Task: estimate the vdW-DF3-opt2 result for CeCu2Si2 (I4/mmm).
Answer: bulk modulus B 119 GPa
As measured, it has a bulk modulus of 110 GPa.

Q: What does r2SCAN give for Cl4W (C2/m)?
A: The a-axis length is 12.199 Å, the unit cell dimension b is 6.465 Å, the lattice parameter c is 8.307 Å and the angle between the a and c axes is 130.83 deg.
Measurements on it find a = 11.782, b = 6.475, c = 8.062 Å (single crystal, single-crystal X-ray diffraction, on the paper's own axes).

Q: What does PBE+D3 give for demicheleite-(Br) (BiSBr) (Pnma)?
A: The a-axis length is 8.167 Å, the unit cell dimension b is 4.056 Å and the lattice parameter c is 9.711 Å.
Measurements on it find a = 8.155, b = 4.064, c = 9.86 Å (powder X-ray diffraction, on the paper's own axes).

Q: What does revPBE give for pyrochlore Hf2La2O7 (Fd-3m) (remark: without LO-TO splitting)?
A: The highest-frequency Γ mode without LO–TO splitting is 717 cm⁻¹.
Experimentally, it has a highest zone-centre phonon of 755 cm⁻¹ (pyrochlore, powder, highest Raman-active mode, F2g, Raman spectroscopy).

Task: estimate the PBE result for K2Mn(SO4)2·2H2O (P-1).
Answer: heat of formation -1.47 eV atom⁻¹
Measurements on K2Mn(SO4)2(H2O)2 (phase not stated) find a formation enthalpy of -743.7 kcal/mol (298 K).

Q: What does r2SCANh give for spherocobaltite (CCoO3)?
A: The volume is 9.2 Å³ per atom.
When CCoO3 (R-3c) is measured, the volume is 9.37 Å³/atom (diffraction).

Task: estimate the r2SCAN result for Ru2SiTi (Fm-3m).
Answer: a-axis length 5.960 Å
Experimentally, it has a = 5.96 Å (L2_1, powder, XRD Rietveld refinement).

Task: estimate the AM05 result for arcanite (K2O4S).
Answer: volume 16.0 Å³ per atom
Experiment gives it a volume of 15.36 Å³/atom (200 K, diffraction).